compound  symmetry  case  observed  functional  remark  result
chalcopyrite CdGeP2  -  -  -  PBEsol  -  m_e* 0.07 m_0
GaSrSiH  P3m1, no. 156  -  -  PBE  -  theoretical band-gap energy 0.36 eV
Al3Cu2  P-3m1, no. 164  -  -  PET-OMat-S (machine-learned potential)  -  volume 14.9 Å^3/atom
B1 LiCl  -  -  volume = 17.00 Å³/atom (diffraction)  PBEsol  -  volume 16.4 Å^3/atom
HfSiC2  R3m  -2% uniaxial strain along [0001]  -  optB88-vdW  doubtful  harmonic average of the effective mass of holes over crystal directions 1.342 m_0
purple plague (AuAl2)  Fm-3m  -0.8% biaxial strain in the (110) plane  -  EAM (force field)  without LO-TO splitting  highest Γ-point phonon frequency 196 cm⁻¹
cubic K3Bi  Fm-3m  -  -  PBE  doubtful  harmonic average of the effective mass of holes over crystal directions 0.175 m_0
rock salt CaSe  -  at 6 GPa  -  r2SCAN  -  volume 23.8 Å^3/atom
Hf2Cd  I4/mmm  -  -  PET-OMAD-S (machine-learned potential)  -  bulk modulus B 83 GPa
Mo2Hf  Fd-3m, no. 227  -  -  PBEsol  -  bulk modulus B 212 GPa
VZrB2  P4/mmm, no. 123  -  -  r2SCAN  -  softest optical mode frequency at q = 0 (negative if unstable) 207.8 cm⁻¹; phonon contribution to the basal-plane electrical resistivity at 300 K 10.92 μΩ-cm; c-axis resistivity due to electron-phonon scattering at 300 K 11.15 μΩ-cm; electron-phonon coupling constant λ 0.391; electron mean free path λ (300 K) 9.061 nm
zinc-blende AlAs  F-43m  -  band gap = 2.16 eV  GW (G0W0@PBE)  -  theoretical band-gap energy 2.06 eV
2H-SiC  -  -  band gap = 3.2 eV (2H)  r2SCAN  -  theoretical band-gap energy 2.66 eV
MgLaBN  P4/nmm, no. 129  -  -  r2SCAN  -  softest optical mode frequency at q = 0 (negative if unstable) 94.27 cm⁻¹
tetragonal TiPbO3  -  -1% biaxial strain in the (001) plane  -  PET-OMat-S (machine-learned potential)  doubtful: it relaxed to a cell whose proportions differ from the given one's by over 8%  E(ε) − E(0) 1.465 meV/atom; average in-plane stress (σ_xx + σ_yy)/2 (tensile > 0) -1.675 GPa
InBNP  P3m1, no. 156  -  -  r2SCAN  -  volume 13.9 Å^3/atom
CsCl-type RuTi  -  -  band gap = 0 eV (B2, a metal, no gap)  AM05  -  theoretical band-gap energy 0.00 eV
Al2InAs3  I-4m2, no. 119  -  -  LDA  -  harmonic average of the effective mass of holes over crystal directions 0.150 m_0
ZrHfBSi  P4/mmm, no. 123  -  -  MACE-MPA-0 (machine-learned potential)  -  C44 37.59 GPa; Hill-averaged Poisson ratio 0.279; polycrystalline longitudinal elastic wave velocity v_l 5.629 km s⁻¹; v_t (polycrystal) 3.116 km s⁻¹; Debye temperature (elastic) 403.0 K
NaInO2  R-3m  +3.6% biaxial strain in the (0001) plane, other dimensions held  unstrained NaInO2 (rhombohedral delafossite, R-3m): band gap = 3.9 eV (powder, diffuse reflectance spectroscopy)  PBEsol  -  theoretical band-gap energy 1.71 eV
CaCN2  R-3m, no. 166  -  -  PBEsol  -  C33 211.0 GPa; C44 5.95 GPa; Hill-averaged Poisson ratio 0.383
B2 AuMg  -  -  -  r2SCAN  -  intrinsic resistivity at 300 K 5.9 μΩ-cm
antifluorite Li2Te  -  -  -  PET-OMAD-S (machine-learned potential)  without LO-TO splitting  highest Γ-point phonon frequency 300 cm⁻¹
wurtzite AlN  P63mc, no. 186  -  band gap = 6.2 eV (wurtzite, 298 K)  GW (G0W0@PBEsol)  -  theoretical band-gap energy 5.78 eV